DFT results

[MACE-MPA-0 (machine-learned potential)] LaYSc2O6 (space group I-42m), +0.5% biaxial strain in the (110) plane: elastic strain energy = 0.701 meV atom⁻¹, average in-plane stress (σxx + σyy)/2 (tensile > 0) = 1.719 GPa
[PBEsol] ordered Ge₁.₅Si₁.₅N₄ (space group #174), (0001)-plane biaxial strain: +2.4%: εs = 9
[PBEsol] ordered W₀.₅Mo₀.₅ (space group #47): near-Fermi-level density of states (DOS, window half-width ≈ 0.2 eV) = 0.528 states/eV per atom
[LDA] ZrSiO4 (space group F-43m): theoretical Eg = 4.9 eV; vs experiment: ZrSiO4 (body-centred tetragonal, I41/amd): band gap 6.5 eV (approximate)
[PET-MAD-S 1.6 (machine-learned potential)] BeSiAs2 (space group R3m): E_form = -0.2 eV/atom
[PBE] ordered ZnSe₀.₅Te₀.₅ (space group #115), (100)-plane biaxial strain: +0.5%: theoretical Eg = 1.0 eV; vs experiment: unstrained ZnSe0.5Te0.5 (alloy, F-43m): band gap 2.12 eV
[PBEsol] Ga₂BN₃ (space group #146): hole eff. mass (directional harmonic avg.) = 0.618 m₀
[PBE] MnCo3 (space group P2/m): near-Fermi-level density of states (DOS, window half-width ≈ 0.2 eV) = 1.169 states/eV per atom, average Fermi velocity = 2.473 10⁵ m/s, spin polarization near the Fermi level = -46.23 %, largest single-site spin moment (m_max) = 2.808 μ_B; vs experiment: Co0.75Mn0.25 (alloy, Fm-3m): ordered moment 0.6 μB (for Co, average moment)
[LDA] ordered Sn₀.₅Ge₀.₅Se₀.₂₅S₀.₂₅Te₀.₅ (space group #6), +3% biaxial strain in (001), no Poisson relaxation: average in-plane stress (σxx + σyy)/2 (tensile > 0) = 2.325 GPa
[PBE] ordered Hf₀.₂₅Zr₀.₂₅Ti₀.₅O₂ (space group #82), (001)-plane biaxial strain: +1%: cell volume per atom = 11 Å3/atom
[PET-OMat-S (machine-learned potential)] cubic CsPbCl₃ (space group #221): K0 = 22 GPa; vs experiment: bulk modulus 20.5 GPa (cubic perovskite, single crystal, 323 K, adiabatic, Hill average from single-crystal elastic constants, ultrasonic pulse)
[PBE] MgInAlO4 (space group R3m): E_form = -2.4 eV/atom
[optB86b-vdW] ordered W₀.₅Mo₀.₅SSe (space group #156), +1.5% biaxial strain in (0001), no Poisson relaxation (remark: doubtful): conduction-band effective mass = 0.61 m₀
[PBEsol] Ag₅CdAl₂ (space group #25): near-Fermi-level density of states (DOS, window half-width ≈ 0.2 eV) = 0.255 states/eV per atom
[PBE] galena (PbS) (space group #225), uniaxial [001] strain of +2.4%: hole eff. mass (directional harmonic avg.) = 0.119 m₀; vs experiment: unstrained PbS (Fm-3m): hole mass 0.1 m_e (approximate)
[PBEsol] alpha-Cd₃TeO₆, (001)-plane biaxial strain: +1%: conduction-band effective mass = 0.16 m₀